WMoS3Se [P3m1], +2% biaxial strain in the (0001) plane by GW (G0W0 from PBEsol) -> calculated energy gap 1.08 eV
Ga₃P₂As [Cm, No. 8], Cm ordered phase by HSE06@PBE -> calculated energy gap 2.05 eV
alpha-quartz SiO₂ [P3₂21, No. 154], biaxially strained by -1.5% in the (0001) plane by PBEsol -> calculated energy gap 5.77 eV; vs measured: unstrained SiO2 (quartz, P3121): band gap 9.0 eV (approximate)
β-Li₃N, biaxially strained by +1.5% in the (101̄0) plane by PBE -> calculated energy gap 1.20 eV; vs measured: unstrained Li3N (P6/mmm): band gap 2.2 eV (300 K)
MnP-type PtGe, under uniaxial strain of +2% in the [010] direction by PBEsol -> calculated energy gap 0.00 eV; vs measured: unstrained PtGe (Pnma): band gap 0 eV (a metal, no gap)
AuMnSi [F4̄3m, No. 216] by r2SCAN -> calculated energy gap 0.00 eV
Bi [P6₃/mmc, No. 194] by LDA -> calculated energy gap 0.00 eV; vs measured: Bi (phase not stated): band gap 0.8 eV (monolayer, planar honeycomb bonded to SiC(0001), topologically nontrivial gap)
AuO₄I [I4̄2m, No. 121] by HSE06+D3(BJ) -> calculated energy gap 0.00 eV